1. rock-salt BaS [Fm-3m]: GGA-PBEsol (remark: without LO-TO splitting) highest optical phonon frequency at Γ 151 cm⁻¹ [expt.: highest zone-centre phonon 150 cm⁻¹ (infrared reflection TO mode)]
2. CuNb [No. 221]: GGA-PBEsol (remark: without LO-TO splitting) highest optical phonon frequency at Γ 159 cm⁻¹
3. Nb2Si3C3Sn2 [R3m]: PET-OMat-S (machine-learned potential) (remark: without LO-TO splitting) highest optical phonon frequency at Γ 874 cm⁻¹
4. indium monosulfide (InS) [No. 12]: PET-MAD-S 1.6+D3(BJ) (machine-learned potential) (remark: without LO-TO splitting) highest optical phonon frequency at Γ 304 cm⁻¹ [expt.: InS (Pnnm): highest zone-centre phonon 317.6 cm⁻¹ (single crystal, 300 K, Raman scattering)]
5. Ti2TaMoSi4 [Pmm2]: PET-OMAD-S (machine-learned potential) (remark: without LO-TO splitting) highest optical phonon frequency at Γ 441 cm⁻¹
6. L10 NiFe [P4/mmm]: GGA-PBE (remark: without LO-TO splitting) highest optical phonon frequency at Γ 286 cm⁻¹
7. SnSiO₄ [No. 65], (010) biaxial strain, ε = +2.4%: GGA-PBEsol (remark: without LO-TO splitting) highest optical phonon frequency at Γ 790 cm⁻¹
8. PtNi₃GeSi₃ [No. 6]: MACE-MPA-0 (machine-learned potential) (remark: without LO-TO splitting) highest optical phonon frequency at Γ 393 cm⁻¹
9. TlHF2 [P4/mmm]: PET-MAD-S 1.6 (machine-learned potential) (remark: without LO-TO splitting) highest optical phonon frequency at Γ 1743 cm⁻¹
10. WTe2, sheet, +3% biaxial strain in its plane: revPBE (remark: without LO-TO splitting) highest optical phonon frequency at Γ 228 cm⁻¹
11. MgCdPI [No. 156]: PET-OMAD-S+D3(BJ) (machine-learned potential) (remark: without LO-TO splitting) highest optical phonon frequency at Γ 399 cm⁻¹
12. Ba₂IrO₄ [No. 139], uniaxial [100] strain of +3%: LDA (remark: without LO-TO splitting) highest optical phonon frequency at Γ 683 cm⁻¹